DFT results

Q: What does optB88-vdW give for a neutral Cu self-interstitial in PtCuAl$_4$ (space group R-3m) (24-atom cell)?
A: The density of states within about 0.4 eV of the Fermi energy is 0.318 states/eV per atom.

Task: estimate the mBJ result for ZnCdSc$_4$O$_8$ (space group R3m).
Answer: computed energy band gap 5.09 eV

Q: What does rev-vdW-DF2 give for a 2D form of GeSb$_2$Se$_4$ (space group R3m) (1 layer)?
A: The ΔH$_f$ is -0.20 eV per atom.

Task: estimate the GGA-PBEsol result for a neutral C vacancy (next to 4 Si) in SnSi9C2 (space group Cm) (36-atom cell, from the pure elements).
Answer: formation enthalpy 0.50 eV

Q: What does PET-OMat-S (machine-learned potential) give for neutral Sc on the In site in Sc$_2$InN$_3$ (space group P-3m1) (36-atom cell, from the pure elements)?
A: The formation enthalpy is -4.35 eV.

Q: What does EAM (force field) give for FeCoNi (space group Imm2)?
A: The G$_H$ is 53.85 GPa and the polycrystalline Young's modulus (Hill) is 144.8 GPa.
Measurements on FeCoNi (alloy, Fm-3m) find a shear modulus of 65 GPa (isotropic average from single-crystal sound velocities) and a Young's modulus of 174 GPa (isotropic average from single-crystal sound velocities).

Q: What does RPBE give for a hcp Cd(0001) slab (13.2 Å film)?
A: The surface energy is 0.13 J/m2.
In the lab, Cd (phase not stated) shows a mean surface energy of 0.67 J/m² (573 K).

Task: estimate the GGA-PBE result for ordered Ga$_{0.75}$Al$_{0.25}$N (space group Pm).
Answer: V/N 11.5 A^3/atom

Task: estimate the r²SCAN result for a KCl(001) slab (9.4 Å film).
Answer: IP 6.53 eV
Experiment gives KCl (Fm-3m) an ionisation energy of 8.72 eV (photoelectric threshold).

Task: estimate the rev-vdW-DF2 result for the (100) surface of Si5C2Ge3 (space group I-4m2) (7.1 Å film).
Answer: work function Φ 4.76 eV

Task: estimate the GGA-PBEsol result for AgCuCl2 (space group P3m1).
Answer: computed energy band gap 0.23 eV

Q: What does GGA-PBEsol give for a ZrO$_2$(010) slab (space group Pnma) (8.0 Å film)?
A: The IP is 7.29 eV.